First-principles data

crystal  symmetry  observed  functional  remark  result
fcc Cu (111)/hexagonal MoS₂ (0001)  -  -  r²SCAN+rVV10  this method failed a lab check: work of separation  separation work 0.849 J/m^2
orthorhombic Sr₃GeO (100)/cuprite Cu₂O (110)  -  -  r²SCAN+rVV10  -  separation work 2.18 J/m^2; closest atomic contact across the interface 1.83 Å; interface dipole Δ -1.45 eV
body-centered tetragonal In (101)/L10 NbIr (100), coincidence cell 3  -  -  r²SCAN+rVV10  -  separation work 3.21 J/m^2; closest atomic contact across the interface 2.72 Å; junction contact potential -0.516 eV
tetragonal Sn (110)/hexagonal NbN (101̄1), coincidence cell 4  -  -  r²SCAN+rVV10  -  separation work 2.63 J/m^2; closest atomic contact across the interface 2.91 Å; junction contact potential 0.940 eV
cubic BaZrO₃ (110)/tetragonal CuGaTe₂ (110) interface  -  -  r²SCAN+rVV10 with HSE06 band edges  -  valence band offset of BaZrO₃ with respect to CuGaTe₂ -3.47 eV; conduction band offset of BaZrO₃ with respect to CuGaTe₂ 0.0145 eV
NiB₄  R3̄m  -  DFT (r2SCAN)  -  energy released on reaction with solid Cu 0.00 eV per Cu atom; weight gain in the first step of copper uptake 0.0 %
cubic NiAl (110)/cubic Li₂Te (110), coincidence cell 3  -  -  r²SCAN+rVV10  this method failed a lab check: work of separation  separation work 0.736 J/m^2
A15 Nb₃Sb  -  band gap 0 eV (a metal, no gap)  DFT (r2SCAN)  -  calculated bandgap 0.00 eV
Zn (0001) deposited on X1 oxyorthosilicate-structured La₂SiO₅ (1̄01)  -  -  r²SCAN+rVV10  -  interfacial spacing d 2.30 Å
α-Pt₂Si (100)/tetragonal InGaAs₂ (100) [zincblende (110)]  -  -  r²SCAN+rVV10  this method failed a lab check: work of separation  separation work 1.66 J/m^2
amorphous Si₀.₉P₀.₁O₂.₀₅ deposited on GaN  -  -  dielectric-dependent PBE0  a learned potential made the glass  calculated gate dielectric bandgap 9.72 eV
monolayer Bi2Te3 on V(100)  -  -  r²SCAN+rVV10  the sheet didn't stay whole  unrelaxed W_sep 4.24 J/m^2; height of the monolayer above the substrate surface 1.84 Å; contact work function 3.87 eV; vacuum-level shift ΔE_vac upon sheet adsorption 0.828 eV